DFT results

crystal; symmetry; case; functional; remark; result; experiment
Hf4CN2; I-4m2, no. 119; -0.75% strain applied along the [110] axis; PBE; -; "density of states N(E) averaged over approximately EF ± 0.2 eV 0.573 states/eV per atom; strain energy per atom 0.642 meV atom⁻¹; longitudinal stress in uniaxial tension (+) or compression (−) -1.978 GPa"; -
MgSnH3; Cmcm; at 2 GPa; PBEsol; -; density of states N(E) averaged over approximately EF ± 0.2 eV 0.169 states/eV per atom; -
FeCoMnNi; Pmmm; -2% uniaxial strain along [100]; PBEsol; -; "density of states N(E) averaged over approximately EF ± 0.2 eV 1.398 states/eV per atom; average electron speed at the Fermi level 2.540 10⁵ m/s; spin polarization ratio near the Fermi energy 36.03 %; maximum site-projected spin moment 1.613 μB; strain energy per atom 2.629 meV atom⁻¹; longitudinal stress in uniaxial tension (+) or compression (−) -3.875 GPa"; -
ZrGeSi; C2/c, no. 15; -1.2% strain applied along the [001] axis; PBE; -; density of states N(E) averaged over approximately EF ± 0.2 eV 0.316 states/eV per atom; -
BaCrSb2; I4/mmm; -; PBE; -; "density of states N(E) averaged over approximately EF ± 0.2 eV 0.764 states/eV per atom; maximum site-projected spin moment 3.280 μB"; -
strontium subnitride (Sr2N); R-3m, no. 166; -; r2SCAN; -; "density of states N(E) averaged over approximately EF ± 0.2 eV 0.286 states/eV per atom; average electron speed at the Fermi level 5.196 10⁵ m/s"; -
Pd3Ge; Fm-3m, no. 225; at 15 GPa; LDA; -; "density of states N(E) averaged over approximately EF ± 0.2 eV 0.446 states/eV per atom; average electron speed at the Fermi level 7.474 10⁵ m/s"; -
La2VMoN4; P-6m2; +3% biaxial strain in the (0001) plane; rSCAN; -; "density of states N(E) averaged over approximately EF ± 0.2 eV 0.416 states/eV per atom; strain energy per atom 14.39 meV atom⁻¹; average in-plane normal stress (+ tensile, − compressive) 5.711 GPa"; -
T′-Pr2CuO4; I4/mmm; -; r2SCAN; -; "density of states N(E) averaged over approximately EF ± 0.2 eV 0.468 states/eV per atom; spin polarization ratio near the Fermi energy 82.28 %; maximum site-projected spin moment 1.713 μB"; ordered moment 0.4 μB (for Cu, neutron diffraction)
NbZrPb2O6; P4/mmm, no. 123; +1.2% shear deformation between [110] and [001]; PBEsol; doubtful: the cells may differ in a second way, such as a distortion that only some of them made, so their differences needn't come from the stated change; "density of states N(E) averaged over approximately EF ± 0.2 eV 0.336 states/eV per atom; strain energy per atom -1.393 meV atom⁻¹; shear stress 0.063 GPa"; -
Ni2Fe3; I4/mmm, no. 139; -; PBE; -; "density of states N(E) averaged over approximately EF ± 0.2 eV 1.407 states/eV per atom; spin polarization ratio near the Fermi energy -77.93 %; maximum site-projected spin moment 2.825 μB"; Fe0.6Ni0.4 (alloy, Fm-3m): ordered moment 2.44 μB (polycrystal, for Fe, 298 K, disordered, neutron scattering)
AlBAs2; C2/m, no. 12; -; PBE; -; density of states N(E) averaged over approximately EF ± 0.2 eV 0.097 states/eV per atom; -